DFT results

We ran HSE06 on W<sub>2</sub>V<sub>2</sub>SSe<sub>7</sub> (P3m1) (fixed W<sub>2</sub>Mo<sub>2</sub>SSe<sub>7</sub> cell) and found that its net magnetization is 0.17 Bohr magnetons per atom.
When YFe<sub>2</sub>Zn (R3m) is calculated with vdW-DF2, the net magnetization is 0.65 Bohr magnetons per atom.
When K<sub>2</sub>FeGeTe<sub>4</sub> (I-42m) (uniaxial strain ∥ [001]: -0.5%) is calculated with M06-SX, the net magnetization is 0.50 Bohr magnetons per atom.
We ran r2SCAN+SOC on TiCo<sub>3</sub>B (Pm-3m) (fixed ZrCo<sub>3</sub>B cell) (remark: doubtful) and found that its net magnetization is 0.59 Bohr magnetons per atom.
We ran PBEsol on CeCoIrGe<sub>2</sub> (I-4m2) and found that its net magnetization is 0.09 Bohr magnetons per atom.
When TiV<sub>2</sub>MoO<sub>6</sub> (R3) ((11-20)-plane biaxial strain: +2.4%) is calculated with HSE06 (remark: doubtful), the net magnetization is 0.20 Bohr magnetons per atom.
We ran vdW-DF-cx on Mg<sub>2</sub>V<sub>3</sub>O<sub>8</sub> (P6<sub>3</sub>mc) (fixed Mg<sub>2</sub>Mo<sub>3</sub>O<sub>8</sub> cell) and found that its net magnetization is 0.23 Bohr magnetons per atom.
We ran r2SCAN+D3(BJ) on VSnS2Se2 (Pm) (at 6 GPa) and found that its net magnetization is 0.19 Bohr magnetons per atom.
When Cr<sub>4</sub>PdGaS<sub>8</sub> (F-43m) is calculated with r²SCAN, the net magnetization is 0.79 Bohr magnetons per atom.
We ran HSE06 on Mn<sub>2</sub>AlSi (Immm) (remark: doubtful: it relaxed to a cell whose proportions differ from the given one's by over 8%) and found that its net magnetization is 1.87 Bohr magnetons per atom.
We ran PBEsol on Nd2Ni2GeSi (P-6m2) (remark: doubtful) and found that its net magnetization is 1.12 Bohr magnetons per atom.
When HfNiPtPd (Pmmm) (on the lattice of HfRhPtPd) is calculated with LDA (VWN), the net magnetization is 0.00 Bohr magnetons per atom.
When Li<sub>2</sub>MoBr<sub>6</sub> (R-3) is calculated with r2SCAN+rVV10, the net magnetization is 0.22 Bohr magnetons per atom.
When VAu<sub>2</sub> (Immm) is calculated with r²SCAN (remark: not the ground state; doubtful: it relaxed to a cell whose proportions differ from the given one's by over 8%), the net magnetization is 0.73 Bohr magnetons per atom.
We ran PBEsol on NaMoAl<sub>2</sub>F<sub>6</sub> (Fm-3m) and found that its net magnetization is 0.30 Bohr magnetons per atom.
We ran HSE06 on RbCrS<sub>2</sub> (R3m) ((10-10) plane strained biaxially by +2%, remaining dimensions unchanged) and found that its net magnetization is 0.75 Bohr magnetons per atom.
We ran HSE06 on Ni<sub>3</sub>Rh (Pm-3m) and found that its net magnetization is 1.04 Bohr magnetons per atom.
We ran WC on Ag2MnPbTe4 (I-42m) and found that its net magnetization is 0.44 Bohr magnetons per atom.
When 1T-vanadium disulfide is calculated with HSE06, the net magnetization is 0.33 Bohr magnetons per atom.
We ran r2SCAN+rVV10 on MnGaGe (P4/nmm) and found that its net magnetization is 0.97 Bohr magnetons per atom. When it is measured, the saturation moment per atom is 0.5533 μB (4.2 K, saturation magnetization).
We ran TPSS on HfCrC (P3m1) and found that its net magnetization is 0.59 Bohr magnetons per atom.
When ZrVSe2Te2 (P2/m) is calculated with M06-SX, the net magnetization is 0.27 Bohr magnetons per atom.
When Ni2Co3 (I4/mmm) is calculated with r²SCAN, the net magnetization is 1.40 Bohr magnetons per atom. Experiment gives Co0.6Ni0.4 (alloy, Fm-3m) a saturation moment per atom of 1.33 μB.
We ran r²SCAN on YCr<sub>2</sub>SiP (I4mm) (remark: not the ground state) and found that its net magnetization is 0.95 Bohr magnetons per atom.
We ran r²SCAN on HgRhNiIn (F-43m) (fixed MgRhNiIn cell) and found that its net magnetization is 0.00 Bohr magnetons per atom.
When Co<sub>4</sub>PtNi (P6/mmm) (at 9 GPa) is calculated with LDA, the net magnetization is 1.30 Bohr magnetons per atom.
We ran LDA+U on VInSbF<sub>6</sub> (P3) ((0001) plane strained biaxially by +2%, remaining dimensions unchanged) and found that its net magnetization is 0.33 Bohr magnetons per atom.
We ran HSE06 on Sc3TiIn4 (I4/mmm) (on the lattice of LuSc3In4) and found that its net magnetization is 0.37 Bohr magnetons per atom.
We ran HISS on CrFeCoPb (F-43m) (fixed CrFeCoGe cell) and found that its net magnetization is 1.75 Bohr magnetons per atom.
We ran optB88-vdW on ScRuCo<sub>2</sub>C (P4/mmm) ((001)-plane biaxial strain: +1%) and found that its net magnetization is 0.20 Bohr magnetons per atom.
When Ir<sub>4</sub>Fe (R-3m) is calculated with PBEsol+SOC, the net magnetization is 0.51 Bohr magnetons per atom.
When HfTa<sub>2</sub>MoO<sub>6</sub> (R3) is calculated with vdW-DF-cx, the net magnetization is 0.00 Bohr magnetons per atom.